Simulation summary

With PET-OMat-S (machine-learned potential), we obtain for WSnC2 [P3m1] (remark: without LO-TO splitting) a highest zone-center phonon of 687 cm-1.
With PBEsol, we obtain for tetragonal Hf2Ag [#139] (+3% biaxial (001) strain at constant perpendicular cell length) (remark: without LO-TO splitting) a highest zone-center phonon of 150 cm-1.
Calculations on rock-salt hafnium(IV) carbide with optB88-vdW (remark: without LO-TO splitting) yield a highest zone-center phonon of 421 cm-1.
Calculations on trigonal ZrSe2 (zirconium(IV) selenide) [#164] (-1% [1-100] uniaxial strain) with PBE+D3(BJ) (remark: without LO-TO splitting) yield a highest zone-center phonon of 251 cm-1.
Calculations on hexagonal LaLi2Al3 [#191] with PBEsol (remark: without LO-TO splitting) yield a highest zone-center phonon of 492 cm-1.
With Stillinger-Weber (force field), we obtain for monoclinic Hg2Zn2STe3 [#6] (remark: without LO-TO splitting) a highest zone-center phonon of 393 cm-1.
Calculations on tetragonal zirconium(IV) oxide with revPBE (remark: without LO-TO splitting) yield a highest zone-center phonon of 612 cm-1. Experiment gives it a highest zone-centre phonon of 648 cm⁻¹ (tetragonal, powder, Raman spectroscopy).
Calculations on D03-ordered triiron aluminide (external pressure of 2.5 GPa) with PET-OMat-S (machine-learned potential) (remark: without LO-TO splitting) yield a highest zone-center phonon of 363 cm-1.
With PBE, we obtain for hexagonal SiO2 (silicon(IV) oxide) [#182] (biaxially strained by -1.2% in the (0001) plane) (remark: without LO-TO splitting) a highest zone-center phonon of 1229 cm-1. As measured, unstrained SiO2 (P42/mnm) has a highest zone-centre phonon of 966.2 cm⁻¹ (Raman).
Calculations on hexagonal TaP (tantalum monophosphide) [#187] (biaxially strained by -1.2% in the (0001) plane) with LDA (remark: without LO-TO splitting) yield a highest zone-center phonon of 373 cm-1. In experiments on unstrained TaP (non-centrosymmetric body-centred tetragonal (NbAs type), I41md), the highest zone-centre phonon is 410.9 cm⁻¹ (single crystal, 300 K, polarized micro-Raman).
With PBEsol, we obtain for a sheet of In2TeSe (-2% uniaxial strain in its plane, at right angles to a shortest lattice vector) (remark: without LO-TO splitting) a highest zone-center phonon of 215 cm-1.
Calculations on wurtzite indium monoantimonide [#186] (biaxially strained by -1.5% in the (0001) plane) with r²SCAN+rVV10 (remark: without LO-TO splitting) yield a highest zone-center phonon of 185 cm-1. Measurements on unstrained InSb (F-43m) find a highest zone-centre phonon of 184.8 cm⁻¹.
With MACE-MPA-0 (machine-learned potential), we obtain for LaTi2AlO6 [Pmn21] (remark: without LO-TO splitting) a highest zone-center phonon of 606 cm-1.
Calculations on 3R-molybdenum(IV) selenide (biaxially strained by +1% in the (0001) plane) with PBE+D3(BJ) (remark: without LO-TO splitting) yield a highest zone-center phonon of 343 cm-1. Measurements on MoSe2 (2H, P63/mmc) find a highest zone-centre phonon of 353 cm⁻¹ (few layers, film, 2 layers, 300 K, confocal Raman).
Calculations on LiInTe2 [P3m1] (+2.25% biaxial strain in the (0001) plane, other dimensions held) with PBEsol (remark: without LO-TO splitting) yield a highest zone-center phonon of 341 cm-1.
Calculations on cubic FePtNi6 [#225] with EAM (force field) (remark: without LO-TO splitting) yield a highest zone-center phonon of 313 cm-1.
Calculations on TiTa [Cmmm] with PET-MAD-S 1.6 (machine-learned potential) (remark: doubtful: it relaxed to a cell whose proportions differ from the given one's by over 8%; without LO-TO splitting) yield a highest zone-center phonon of 213 cm-1.
Calculations on tetragonal KSn2Cl5 [#140] (external pressure of 2 GPa) with r²SCAN (remark: without LO-TO splitting) yield a highest zone-center phonon of 251 cm-1.
Calculations on trigonal HfSi3C4 [#156] with GFN1-xTB (tight binding) (remark: without LO-TO splitting) yield a highest zone-center phonon of 839 cm-1.
With MACE-MPA-0 (machine-learned potential), we obtain for rhombohedral Ru2Co4InAl [#166] (remark: without LO-TO splitting) a highest zone-center phonon of 325 cm-1.
With PBE, we obtain for trigonal CdHgSSe [#156] (under uniaxial strain of +1.5% in the [11-20] direction, other dimensions fixed) (remark: without LO-TO splitting) a highest zone-center phonon of 227 cm-1.
Calculations on an ultrathin sheet of ZrTe2 (zirconium(IV) telluride) with PET-OMAD-S (machine-learned potential) (remark: without LO-TO splitting) yield a highest zone-center phonon of 224 cm-1.
Calculations on hcp elemental magnesium [#194] (biaxially strained by -2.4% in the (11-20) plane) with MACE-MPA-0 (machine-learned potential) (remark: without LO-TO splitting) yield a highest zone-center phonon of 243 cm-1. Experiment gives unstrained Mg (hcp, P63/mmc) a highest zone-centre phonon of 7.23 THz (290 K, Γ3+ mode, from force-constant fit to measured phonon data).
Calculations on defect chalcopyrite mercury indium selenide (+1.5% biaxial (001) strain at constant perpendicular cell length) with PET-MAD-S 1.6 (machine-learned potential) (remark: without LO-TO splitting) yield a highest zone-center phonon of 206 cm-1.
Calculations on orthorhombic GeTeSe4 [#65] with MACE-MPA-0 (machine-learned potential) (remark: without LO-TO splitting) yield a highest zone-center phonon of 164 cm-1.
With GFN1-xTB (tight binding), we obtain for Ga3Al3PAs5 [P3m1] (remark: without LO-TO splitting) a highest zone-center phonon of 412 cm-1.
Calculations on tetragonal Co2NiSi6 [#139] with MACE-MPA-0 (machine-learned potential) (remark: without LO-TO splitting) yield a highest zone-center phonon of 366 cm-1.
Calculations on triclinic LiGaMo2O8 [#2] with PBEsol (remark: without LO-TO splitting) yield a highest zone-center phonon of 975 cm-1.
With SevenNet-l3i5 (machine-learned potential), we obtain for monoclinic AuBiS4 [#10] (remark: without LO-TO splitting) a highest zone-center phonon of 480 cm-1.
With PBE, we obtain for double perovskite Sr2AlTaO6 [Fm-3m] (remark: without LO-TO splitting) a highest zone-center phonon of 830 cm-1.
With PET-OMat-S (machine-learned potential), we obtain for TiTaGeSi3 [C222] (remark: without LO-TO splitting) a highest zone-center phonon of 407 cm-1.
Calculations on an ultrathin sheet of PtO2 (platinic oxide) (biaxial strain ε∥ = +1.6%) with PBEsol (remark: without LO-TO splitting) yield a highest zone-center phonon of 562 cm-1.